Computed values

* Al2BN3, two-dimensional crystal, -1% biaxial strain in its plane: PBEsol (remark: without LO-TO splitting) top zone-centre optical mode 1202 1/cm
* Co2Ni3Si10 (I4/mmm): PET-OMat-S (machine-learned potential) (remark: without LO-TO splitting) top zone-centre optical mode 391 1/cm
* monoclinic LuYTa2O8 (C2, No. 5), on the lattice of ScYTa2O8: PBE (remark: without LO-TO splitting) top zone-centre optical mode 812 1/cm
* monoclinic HfVO4 (Pc, No. 7): SevenNet-0 (machine-learned potential) (remark: without LO-TO splitting) top zone-centre optical mode 687 1/cm
* RuNbO4 (Cmmm): SevenNet-0 (machine-learned potential) (remark: without LO-TO splitting) top zone-centre optical mode 618 1/cm
* orthorhombic Fe3CoNi8 (Pmmm, No. 47): MACE-MPA-0 (machine-learned potential) (remark: without LO-TO splitting) top zone-centre optical mode 265 1/cm
* tetragonal Ti2HgC2 (P4mm, No. 99): PBE (remark: without LO-TO splitting) top zone-centre optical mode 595 1/cm
* Al2AsSb (P4/mmm): r2SCAN (remark: without LO-TO splitting) top zone-centre optical mode 276 1/cm
* BiSb3Se2Te4, sheet: PET-MAD-S 1.6 (machine-learned potential) (remark: without LO-TO splitting) top zone-centre optical mode 195 1/cm
* orthorhombic ordered Ta0.25Nb0.75Se2 (Cmmm, No. 65): MACE-MPA-0 (machine-learned potential) (remark: without LO-TO splitting) top zone-centre optical mode 226 1/cm
* orthorhombic ordered PtSn0.5Si0.5 (Pmn2_1, No. 31): PET-OMAD-S (machine-learned potential) (remark: without LO-TO splitting) top zone-centre optical mode 377 1/cm
* cubic HfNiGe (F-43m, No. 216): PET-OMat-S (machine-learned potential) (remark: without LO-TO splitting) top zone-centre optical mode 237 1/cm
* Ti2W2VN5 (I4mm): PET-OMat-S (machine-learned potential) (remark: without LO-TO splitting) top zone-centre optical mode 678 1/cm
* cubic Mo3Pt (Pm-3m, No. 221): PBEsol (remark: without LO-TO splitting) top zone-centre optical mode 235 1/cm
* tetragonal MoO2 (P4_2/mnm, No. 136), on the lattice of PbO2: MACE-MPA-0 (machine-learned potential) (remark: without LO-TO splitting) top zone-centre optical mode 327 1/cm; vs experiment: MoO2 (monoclinic, P21/c): highest zone-centre phonon = 740 cm⁻¹ (film, Raman spectroscopy)
* trigonal HfSiC2 (P3m1, No. 156): PET-OMat-S (machine-learned potential) (remark: without LO-TO splitting) top zone-centre optical mode 821 1/cm
* hexagonal YRuB (P-62m, No. 189): PET-MAD-S 1.6 (machine-learned potential) (remark: without LO-TO splitting) top zone-centre optical mode 456 1/cm
* WMoS4 (P-6m2), on the lattice of WMoSe4: r²SCAN+rVV10 (remark: without LO-TO splitting) top zone-centre optical mode 447 1/cm
* rocksalt ScN (Fm-3m, No. 225): r²SCAN+SOC (remark: without LO-TO splitting) top zone-centre optical mode 301 1/cm; vs experiment: ScN (Fm-3m): highest zone-centre phonon = 340.7 cm⁻¹ (film, spectroscopic ellipsometry)
* cubic ordered Hf0.25Ti0.75Se2 (P-43m, No. 215): GFN1-xTB (tight binding) (remark: without LO-TO splitting) top zone-centre optical mode 195 1/cm
* KF (Fm-3m), +1% uniaxial strain along [001]: PBE+D3(BJ) (remark: without LO-TO splitting) top zone-centre optical mode 186 1/cm; vs experiment: unstrained KF (Fm-3m): highest zone-centre phonon = 185.8 cm⁻¹
* monoclinic Ag2GeO2 (C2/c, No. 15): PBEsol (remark: without LO-TO splitting) top zone-centre optical mode 553 1/cm
* Ca2PbH6 (P-3m1): SevenNet-0 (machine-learned potential) (remark: without LO-TO splitting) top zone-centre optical mode 979 1/cm
* trigonal ZrPCl (P3m1, No. 156): LDA (remark: without LO-TO splitting) top zone-centre optical mode 362 1/cm
* rhombohedral Sb2Se3: SevenNet-0+D3(BJ) (machine-learned potential) (remark: without LO-TO splitting) top zone-centre optical mode 188 1/cm; vs experiment: Sb2Se3 (orthorhombic Pbnm, Pnma): highest zone-centre phonon = 213.3 cm⁻¹ (single crystal, Raman spectroscopy)
* Ge-I: PBE (remark: without LO-TO splitting) top zone-centre optical mode 270 1/cm; vs experiment: highest zone-centre phonon = 300 cm⁻¹ (at room temperature, by Raman spectroscopy, on intrinsic Ge)
* tetragonal Na5CoSO2 (P4/mmm, No. 123), -1.5% biaxial strain in the (001) plane, other dimensions held: MACE-MPA-0 (machine-learned potential) (remark: without LO-TO splitting) top zone-centre optical mode 655 1/cm
* orthorhombic ordered Ga0.75Al0.25P0.75Sb0.25 (Pmm2, No. 25): GFN1-xTB (tight binding) (remark: without LO-TO splitting) top zone-centre optical mode 369 1/cm
* trigonal MgGeN2 (P3m1, No. 156): PET-MAD-S 1.6 (machine-learned potential) (remark: without LO-TO splitting) top zone-centre optical mode 851 1/cm
* zincblende AlAs (F-43m, No. 216), +0.75% biaxial strain in the (001) plane: PBE (remark: without LO-TO splitting) top zone-centre optical mode 343 1/cm; vs experiment: unstrained AlAs (zinc blende, F-43m): highest zone-centre phonon = 363 cm⁻¹ (Raman)
* 3R-WSe2 (R3m): rVV10 (remark: without LO-TO splitting) top zone-centre optical mode 287 1/cm; vs experiment: WSe2 (P63/mmc): highest zone-centre phonon = 310 cm⁻¹ (resonant Raman scattering)
* orthorhombic ordered Ge0.25Si0.75O2 (Immm, No. 71), +1.5% biaxial strain in the (001) plane, other dimensions held: PBEsol (remark: without LO-TO splitting) top zone-centre optical mode 876 1/cm